Calculated properties

| Formula | Symmetry | Case | Method | Remark | Result | experiment |
|---|---|---|---|---|---|---|
| Mn2IrCo2PtGa2 | P-4m2 | neutral Ga-on-Mn antisite, 32-atom cell | r2SCAN | - | average DOS within approximately ±0.4 eV of the Fermi level 0.409 states/eV per atom; spin polarization near the Fermi level 11.01 %; net spin magnetisation per cell 35.15 μB; maximum local spin moment 3.608 μB | - |
| LaOs2B2 | Fddd, orthorhombic | B-site C, 1/12 substitution | r2SCAN+D3(BJ)+SOC | - | average DOS within approximately ±0.4 eV of the Fermi level 0.379 states/eV per atom | - |
| Ba4BiSe2 | I41/amd, tetragonal | Ba-site La, 1/16 substitution | TM | - | average DOS within approximately ±0.4 eV of the Fermi level 0.703 states/eV per atom | - |
| LaPtPdAl2 | P4/nmm, tetragonal | neutral missing Al atom (5-fold site), periodic cell with 30 atoms | r2SCAN | - | average DOS within approximately ±0.4 eV of the Fermi level 0.596 states/eV per atom | - |
| V2Rh2In | I4/mmm, tetragonal | - | LAK | doubtful: the average over energy may be far from the value at the Fermi level itself, and can even change the other way | average DOS within approximately ±0.4 eV of the Fermi level 0.713 states/eV per atom | - |
| Ti2SbS | R3m, rhombohedral | neutral native Sb interstitial, periodic cell with 52 atoms | HSE06 | - | average DOS within approximately ±0.4 eV of the Fermi level 0.564 states/eV per atom | - |
| WSi5C6 | P2, monoclinic | C-site B (next to 3 Si and 1 W), 1/12 substitution | GFN1-xTB (tight binding) | - | average DOS within approximately ±0.4 eV of the Fermi level 0.404 states/eV per atom | - |
| In3Al2As5 | C2/m, monoclinic | neutral In antisite on the Al site, periodic cell with 30 atoms | r2SCAN | - | average DOS within approximately ±0.4 eV of the Fermi level 0.436 states/eV per atom | - |
| YRh3P | I4mm, tetragonal | Rh-site Co (12-fold site), 1/15 substitution | PBEsol | - | average DOS within approximately ±0.4 eV of the Fermi level 0.671 states/eV per atom | - |
| Mg5Pd | P31m | - | r2SCAN-L | - | average DOS within approximately ±0.4 eV of the Fermi level 0.382 states/eV per atom | - |
| Ta3Mo5C4N4 | Cm, monoclinic | C-site P (site 3 of 3), 1/8 substitution | PBEsol | - | average DOS within approximately ±0.4 eV of the Fermi level 0.320 states/eV per atom | - |
| RuIr3 | P63/mmc, hexagonal | Ru-site Co, 1/6 substitution | HSE06 | - | average DOS within approximately ±0.4 eV of the Fermi level 0.804 states/eV per atom; spin polarization near the Fermi level -2.18 %; net spin magnetisation per cell 1.827 μB; maximum local spin moment 2.453 μB | - |
| MgScGa6 | P4/mmm, tetragonal | Ga-site Ge (site 1 of 2), 1/24 substitution | PBEsol | - | average DOS within approximately ±0.4 eV of the Fermi level 0.401 states/eV per atom | - |
| W3Mo5 | P4mm | neutral H interstitial, 32-atom cell | PBEsol | - | average DOS within approximately ±0.4 eV of the Fermi level 0.618 states/eV per atom | - |
| Ca2Au4AgGa3 | P-4m2 | - | HSE06 | - | average DOS within approximately ±0.4 eV of the Fermi level 0.339 states/eV per atom | - |
| full-Heusler Co2FeAl | - | - | HSEsol | - | average DOS within approximately ±0.4 eV of the Fermi level 0.384 states/eV per atom; spin polarization near the Fermi level -31.75 %; maximum local spin moment 3.158 μB | CoFe0.5Al0.5 (Pm-3m): ordered moment 2.68 μB (film, 10 nm, for Fe, 300 K, XMCD sum rules) |
| ZrNb5Mo10 | I-42m | close pair | PBEsol | - | average DOS within approximately ±0.4 eV of the Fermi level 0.618 states/eV per atom; pair interaction energy E_int (negative values indicate attraction) 0.006 eV | - |
| MgZr3N | Pm-3m | neutral N vacancy, 35-atom cell | BEEF-vdW | - | average DOS within approximately ±0.4 eV of the Fermi level 0.687 states/eV per atom | - |
| ScAuGa | P-62m, hexagonal | Ga-site Zn, x_Zn = 16.7% | HSE06 | doubtful | average DOS within approximately ±0.4 eV of the Fermi level 0.266 states/eV per atom | - |
| Ti2WAgAl8 | P4mm, tetragonal | Al-site Cd (next to 8 Al and 4 W), 1/16 substitution | MS0 | - | average DOS within approximately ±0.4 eV of the Fermi level 0.530 states/eV per atom | - |
| La2TiN2Te2 | I4/mmm, tetragonal | - | PBEsol | - | average DOS within approximately ±0.4 eV of the Fermi level 0.147 states/eV per atom | - |
| Au4Cu3 | I4/mmm, tetragonal | - | GAM | - | average DOS within approximately ±0.4 eV of the Fermi level 0.285 states/eV per atom | - |
| V7Pt | I4/mmm | W substituting for V (next to 4 Pt and 10 V), 1 in 28 | HSE06 | - | average DOS within approximately ±0.4 eV of the Fermi level 0.559 states/eV per atom | - |
| Ti5Ru4Cu | P4/m | neutral Ti vacancy (next to 8 Ru), 30-atom cell | HSE06 | - | average DOS within approximately ±0.4 eV of the Fermi level 0.447 states/eV per atom | - |